Computed values

[LDA+U] NiO (space group No. 166): volume = 8.6 Å³/atom; vs experimental value: NiO (Fm-3m): volume = 9.11 Å³/atom (diffraction)
[PET-OMat-S+D3(BJ) (machine-learned potential)] HfSiO4 (space group No. 65): volume = 10.2 Å³/atom; vs experimental value: HfSiO4 (I41/amd): volume = 10.73 Å³/atom (diffraction)
[DFT-PBEsol] Ta2Nb2Si3Ge (space group No. 6), biaxial ε∥ = -1.5%, (001) plane: volume = 15.7 Å³/atom
[DFT-PBEsol] Fe2Ni (space group No. 164): volume = 11.0 Å³/atom
[DFT-PBEsol] Sn3S2Se (space group No. 15): volume = 24.4 Å³/atom
[DFT-PBEsol] Ni2GeSi (space group P21), -2% biaxial strain in the (001) plane: volume = 11.8 Å³/atom
[revPBE] Ge5SiN8 (space group No. 216): volume = 10.0 Å³/atom
[WC] MgHgSeTe (space group P3m1): volume = 30.5 Å³/atom
[DFT-PBE] Dy2Fe2PtSi5 (space group No. 72): volume = 15.6 Å³/atom
[MACE-MPA-0 (machine-learned potential)] FeCoPtNi (space group No. 47), at 3 GPa: volume = 12.4 Å³/atom
[PET-OMat-S (machine-learned potential)] GeSi2N4 (space group No. 11): volume = 11.3 Å³/atom
[PBEsol+D3(BJ)] Ba2ZnBi2 (space group No. 72), biaxial ε∥ = +3%, (010) plane: volume = 36.4 Å³/atom; vs experimental value: unstrained Ba2ZnBi2 (Ibam): volume = 36.96 Å³/atom (200 K, diffraction)
[PET-OMat-S (machine-learned potential)] HfNiGe2Si2 (space group No. 22), at 1.5 GPa: volume = 15.4 Å³/atom
[PET-MAD-S 1.6 (machine-learned potential)] orthorhombic RuB2, -2.4% strain applied along the [100] axis: volume = 8.8 Å³/atom; vs experimental value: unstrained RuB2 (Pmmn): volume = 8.97 Å³/atom (diffraction)
[r2SCAN+D3(BJ)] rock salt RbBr (space group No. 225): volume = 40.4 Å³/atom; vs experimental value: volume = 40.65 Å³/atom (diffraction)
[DFT-PBE] MnPtGe (space group P63/mmc), spins alternating (10-10) planes: volume = 15.2 Å³/atom
[vdW-DF2] BaAlGe (space group No. 187): volume = 31.1 Å³/atom
[DFT-PBE] W6C5 (space group No. 12), +0.5% strain applied along the [100] axis: volume = 11.1 Å³/atom
[PBE+U] Mn3NiAs2O9 (space group No. 5): volume = 13.1 Å³/atom
[MACE-MPA-0 (machine-learned potential)] Pb3S2Se (space group No. 156), at 4 GPa: volume = 31.1 Å³/atom
[optB88-vdW] WMoSe2Te2 (space group No. 187): volume = 24.0 Å³/atom
[EAM (force field)] FePd (space group No. 166): volume = 13.3 Å³/atom
[PET-MAD-S 1.6 (machine-learned potential)] In3Ga2P2As3 (space group No. 160), at 2 GPa: volume = 24.3 Å³/atom
[DFT-PBEsol] W3MoSi8 (space group P2/m), +1.6% uniaxial strain along [001]: volume = 13.5 Å³/atom